DFT results

| Crystal | Symmetry | System | Functional | Remark | Result | measured |
|---|---|---|---|---|---|---|
| SnGeSe4 | - | point defect In_Ge in a sheet, dopant: In, 16.7% | HSEsol | doubtful: the k-mesh, or the interpolation on it, may be too coarse | electron affinity χ 6.3 eV | - |
| TaNbMoCo9 | R3m, No. 160 | - | DFT-PBEsol | - | formation energy from the elements -0.2 eV per atom | - |
| CaH2 | P42/mnm, No. 136 | - | DFT-PBEsol | - | elastic stiffness constant C11 -179.8 GPa; elastic stiffness constant C12 245.7 GPa; elastic stiffness constant C13 26.35 GPa; elastic stiffness constant C33 94.35 GPa; elastic stiffness constant C44 21.51 GPa | - |
| (11-20) Ga3AlAs4 surface | P3m1, No. 156 | 10.1-Å-thick slab | DFT-PBE | - | theoretical min. direct gap 1.264 eV | Ga0.75Al0.25As (alloy, F-43m): band gap 1.81 eV (film, 300 K, direct, reflectivity) |
| (010) Sn2GeSi surface | Cm, No. 8 | 5.5-Å-thick slab | DFT-PBEsol | doubtful | density of states N(E) averaged over approximately EF ± 0.2 eV 0.538 states/eV per atom | - |
| TiPO4 | Cmcm | - | DFT-PBEsol | doubtful | density of states N(E) averaged over approximately EF ± 0.4 eV 0.267 states/eV per atom | - |
| CeRhAs | Pnma, No. 62 | - | DFT (LDA) | - | cell length a 7.235 Å; cell parameter along the b axis 4.316 Å; lattice parameter c 7.237 Å; theoretical density 9.345 g/cm^3; mean NN distance 2.575 Å; smallest interatomic separation 2.470 Å | a = 7.535, b = 4.308, c = 7.365 Å (diffraction, on the paper's own axes) |
| GeNiSi | - | thin (110)-oriented layer, ~8 Å thick, outermost Si replaced by Fe | AM05 | - | density of states N(E) averaged over approximately EF ± 0.2 eV 0.624 states/eV per atom; near-EF spin polarization -25.50 %; maximum local spin moment 2.853 μ_B | - |
| Hf2ZrSe3Te3 | - | two-dimensional crystal | DFT-r2SCAN | - | workfunction 5.0 eV | - |
| corundum-type In2O3 | R-3c | (10-11) surface, 9.2 Å film | DFT-PBE | - | specific surface energy 1.3 J/m2 | - |
| Pt2Ni2SiGe3 | I4mm, No. 107 | - | DFT-PBEsol | - | mean atomic volume 14 Å3/atom | - |
| RhGe | - | (100) film, about 9 Å thick, with Sb for the outermost Ge | DFT-PBEsol | - | density of states N(E) averaged over approximately EF ± 0.2 eV 0.744 states/eV per atom | - |
| CSi4 | C2/m, No. 12 | point defect P_Si (site 1 of 4), dopant: P, 6.25% | DFT-PBE | - | cell length a 7.267 Å; cell parameter along the b axis 2.559 Å; lattice parameter c 16.29 Å; mean distance between the dopant and the closest atom 1.847 Å; relative change in mean atomic volume 5.839 % | - |
| MgZnSiO4 | Imma, No. 74 | - | MACE-MPA-0 (machine-learned potential) | - | bulk modulus B0 168 GPa | - |
| (010) MoMn surface | Cmmm, No. 65 | 6.4-Å-thick slab | DFT-PBEsol | doubtful | theoretical electronic band gap 0.0 eV | - |
| Sc3InAlGaN6 | Cm, No. 8 | - | DFT-PBEsol | - | theoretical density 5.594 g/cm^3; mean NN distance 2.151 Å; cell length a 16.04 Å; cell parameter along the b axis 3.119 Å; lattice parameter c 5.420 Å; lattice angle β of the conventional cell 109.6 ° | - |
| (100) TiNiGe2 surface | Pmn21, No. 31 | 7.7-Å-thick slab | PW91 | doubtful: it includes the strain energy of another functional's geometry | specific surface energy 1.0 J/m2 | - |
| HfTaPtSe6 | - | S substituting for Se (next to 1 Hf and 2 Ta) in a sheet, 1 in 18 | DFT-PBE | - | workfunction 4.7 eV | - |
| Pt6Ge2Si | P31m, No. 157 | point defect Si_Pt[0] (11-fold site), 27-atom supercell, referenced to the pure elements | SevenNet-l3i5 (machine-learned potential) | - | ΔEf 0.2 eV | - |
| C | Fd-3m, No. 227 | - | CHGNet 0.3.0+D3(BJ) (machine-learned potential) | - | mean atomic volume 6 Å3/atom | volume 5.67 Å³/atom (diffraction) |
| Te | - | (0001) film, about 12 Å thick | DFT-PBEsol | - | cell length a 4.317 Å; cell parameter along the b axis 7.478 Å; mean NN distance 3.048 Å; height difference Δz between the highest and lowest atoms 9.525 Å | - |
| ZrTiSi2 | Pmn21, No. 31 | - | DFT-PBE | - | density of states N(E) averaged over approximately EF ± 0.2 eV 0.299 states/eV per atom | - |
| MgZnO2 | P-6m2, No. 187 | point defect Cu_Mg, substituted fraction x = 1/8 | DFT-PBEsol | - | cell length a 3.487 Å; lattice parameter c 4.250 Å; mean distance between the dopant and its 5 nearest neighbours 2.056 Å; relative change in mean atomic volume -0.067 % | - |
| InGaSe2 | R3m, No. 160 | two-dimensional crystal, 2 monolayers | PBE+D3(BJ) | doubtful | ionization potential 5.4 eV | - |
| beta-Ga2O3 | C2/m | (100) surface, 18.2 Å film | PET-OMAD-S (machine-learned potential) | - | specific surface energy 0.5 J/m2 | - |
| SnGeC2 | - | sheet | PET-OMat-S (machine-learned potential) | - | in-plane ⟨Y2D⟩ 114.7 N/m | - |
| (11-20) InGaAlP3 surface | P3m1, No. 156 | 7.9-Å-thick slab | DFT-PBEsol | - | specific surface energy 0.8 J/m2 | - |
| InAl2P2As | P3m1, No. 156 | point defect Se_P (next to 1 Al and 3 In), substituted fraction x = 1/8 | DFT-PBEsol | - | ΔE_sub 0.4 eV | - |
| AgCd2AlTe4 | Pmm2, No. 25 | point defect Al_i[0], 32-atom supercell, referenced to the pure elements | PET-OMat-S (machine-learned potential) | - | ΔEf 1.1 eV | - |
| (001) MnFe2Co2 surface | Immm, No. 71 | 6.1-Å-thick slab | DFT-PBEsol | doubtful | theoretical electronic band gap 0.0 eV | - |
| stishovite (SiO2) | - | - | DFT (LDA) | - | formation energy from the elements -3.2 eV per atom | formation enthalpy -874.4 kJ/mol (stishovite, 298 K) |
| VSi5C6 | P-4m2, No. 115 | point defect Sb_Si (site 3 of 3), dopant: Sb, 20% | LAK | - | density of states N(E) averaged over approximately EF ± 0.4 eV 0.304 states/eV per atom | - |